Simulation summary

With DFT-r2SCAN, we obtain for triclinic Ca2Hg3Zn2F10 (P-1, triclinic) a volume of 16 A^3/atom.

Calculations on monoclinic K2Ti6O13 (C2/m, monoclinic) with DFT-r2SCAN yield a volume of 14 A^3/atom.

With r2SCAN+rVV10, we obtain for tetragonal BaMg2PbSn (P4/nmm, tetragonal) a volume of 30 A^3/atom.

With r2SCAN+rVV10, we obtain for Ba2AuP7 (P21/m) a volume of 25 A^3/atom.

In the lab, Tl2CuI3 (Pnnm) shows a volume of 34.17 Å³/atom (diffraction). Calculations on orthorhombic Tl2CuI3 (Cmcm, orthorhombic) (without spin polarization) with r2SCAN+rVV10 yield a volume of 36 A^3/atom.

With DFT-r2SCAN, we obtain for Li2SnSb2 (I-42d) a volume of 29 A^3/atom.

With r2SCAN+rVV10, we obtain for monoclinic Cs2Al2O3(O2) (C2/m, monoclinic) a volume of 17 A^3/atom.

With DFT-r2SCAN, we obtain for monoclinic SiICl (C2/m, monoclinic) a volume of 35 A^3/atom.